DFT results

formula & space group & case & functional & remark & result & expt. \\
\hline
CdHgCl2Br2 & P21/m & +0.8% uniaxial strain along [010] & PBE+D3(BJ) & - & maximum first-shell bond length around cadmium 2.800 Å; average lateral strain -0.276 % & - \\
hexagonal YAlO3 & - & under biaxial strain of +1.5% in the (11-20) plane & PBE0@PBE & - & theoretical lowest direct band-gap energy E_dir 6.195 eV & - \\
chalcopyrite AgGaS2 & I-42d & at p = 1 GPa & LDA & - & V/N 20.4 Å3/atom & AgGaS2 (I-42d) at ambient pressure: volume 21.15 Å³/atom (diffraction) \\
Ba1 Si2 & P6/mmm & uniaxial strain ∥ [1-100]: +1% & PBEsol & - & V/N 24.4 Å3/atom & unstrained Ba1 Si2 (P6/mmm): volume 26.87 Å³/atom (diffraction) \\
C1 Sn1 & P6_3mc & uniaxial strain ∥ [1-100]: +1.5% & PET-OMat-S (machine-learned potential) & - & strain energy per atom 2.548 meV per atom; stress along the uniaxial loading direction (positive for tension) 3.318 GPa & - \\
Fe2 Pd1 Ru1 & Pmmm & - & r2SCAN & - & electronic DOS in a window of about ±0.2 eV centered on the Fermi energy 1.014 states/eV per atom; average Fermi velocity 3.141 10⁵ m/s; spin polarisation near the Fermi level -11.12 %; largest single-site spin moment (m_max) 2.860 μB & - \\
Mo1 Te2 & - & two-dimensional structure, in-plane ε_xx = ε_yy = +3% & PBE & - & E_vac − E_F 4.64 eV & - \\
Cd2SeTe & P3m1 & - & B3PW91 & - & theoretical band gap 1.29 eV & - \\
WMoO6 & - & sheet, +1.5% biaxial strain in its plane & HSE03 & doubtful & electron affinity χ 6.85 eV & - \\
Ge1 Si1 & Pmma & shear strain of +3.6% between the [010] and [100] directions & GFN1-xTB (tight binding) & - & strain energy per atom 2.895 meV per atom; shear stress 1.113 GPa & - \\
Ag2Te & Cmce & - & MACE-MPA-0 (machine-learned potential) & - & E_form -0.05 eV atom⁻¹ & Ag2Te (P21/c): formation enthalpy -37.22 kJ/mol (tabulated standard enthalpy of formation) \\
As1 Cd1 K4 P1 & R3m & - & r2SCAN & - & E_form -0.51 eV atom⁻¹ & - \\
Ga1 Ge2 Sb1 Te5 & P3m1 & under biaxial strain of +3% in the (0001) plane & LDA & - & V/N 27.5 Å3/atom & - \\
2H-WS2 & P63/mmc & +3% biaxial strain in the (0001) plane & LDA & - & theoretical lowest direct band-gap energy E_dir 1.496 eV & unstrained WS2 (P63/mmc): smallest direct gap 1.97 eV (spectroscopic ellipsometry) \\
Al2 Se1 Te1 & R3m & - & PBE+D3(BJ) & - & theoretical lowest direct band-gap energy E_dir 1.265 eV & - \\
ilmenite AgSbO3 & R-3 & - & PET-OMAD-S (machine-learned potential) & doubtful: the cell is unstable against strain in DFT & single-crystal elastic constant C11 190.7 GPa; single-crystal elastic constant C12 113.7 GPa; single-crystal elastic constant C13 67.51 GPa; single-crystal elastic constant C33 107.9 GPa; single-crystal elastic constant C44 -7.84 GPa & - \\
Hf2 N4 Ti1 Zr1 & P2/m & under biaxial strain of -2% in the (100) plane & SCAN & - & theoretical band gap 0.00 eV & - \\
gamma-Ni2SiO4 & - & under biaxial strain of -1.2% in the (111) plane & PBEsol & - & magnetization M 0.57 μ_B/atom & - \\
alpha-Li3Sb & - & at p = 1.5 GPa & PBE & - & V/N 18.9 Å3/atom & Li3Sb (P63/mmc) at ambient pressure: volume 19.88 Å³/atom (diffraction) \\
Cd1 La2 Si1 & Amm2 & - & PBE & doubtful: the average over energy may be far from the value at the Fermi level itself, and can even change the other way & electronic DOS in a window of about ±0.2 eV centered on the Fermi energy 1.058 states/eV per atom & - \\
O4 Sc1 Ta1 & Cmmm & - & r2SCAN & - & harmonic average of the effective mass of holes over crystal directions 2.147 m_e & - \\
Bi1 Ge1 In1 Te4 & - & two-dimensional structure & HSEsol & doubtful & electron affinity χ 5.25 eV & - \\
Bi1 O4 Ta1 & I-4m2 & at p = 5 GPa & PBE & - & V/N 15.6 Å3/atom & Bi1 O4 Ta1 (Pnna) at ambient pressure: volume 13.72 Å³/atom (diffraction) \\
Au1 C2 In1 Mn6 & P4/mmm & - & r2SCAN & - & magnetization M 1.97 μ_B/atom & - \\
In2Al4NSb5 & P3m1 & at 4.5 GPa & LDA & - & V/N 25.2 Å3/atom & - \\
Fe1 Lu1 Ni1 O4 & R3m & under biaxial strain of +1.2% in the (0001) plane & PBE & - & largest single-site spin moment (m_max) 2.854 μB; strain energy per atom 2.170 meV per atom; ⟨σ_∥⟩ (tension positive) 2.270 GPa & - \\
Ga5 N1 P4 & R3m & - & GFN1-xTB (tight binding) & - & single-crystal elastic constant C44 33.09 GPa; VRH Poisson's ratio 0.278; empirically estimated Vickers hardness 5.592 GPa; isotropic aggregate V_P 5.556 km s⁻¹; transverse acoustic velocity v_T in polycrystalline form 3.083 km s⁻¹; elastic-constant Debye temperature T_D 372.1 K & - \\
C4 Nb1 Si3 & Cmmm & - & r2SCAN & - & electronic DOS in a window of about ±0.2 eV centered on the Fermi energy 0.191 states/eV per atom & - \\
Na2Sr2CS & P-6 & - & SevenNet-l3i5+D3(BJ) (machine-learned potential) & - & E_form -0.39 eV atom⁻¹ & - \\
Na4PbO3 & Cc & - & LDA & - & V/N 16.2 Å3/atom & - \\
Cr7SbO12 & Cm & - & PBE+U & - & magnetization M 1.05 μ_B/atom & - \\
Al1 Ga2 N3 & P-3m1 & at p = 8 GPa & LDA & doubtful & harmonic average of the effective mass of holes over crystal directions 0.730 m_e & - \\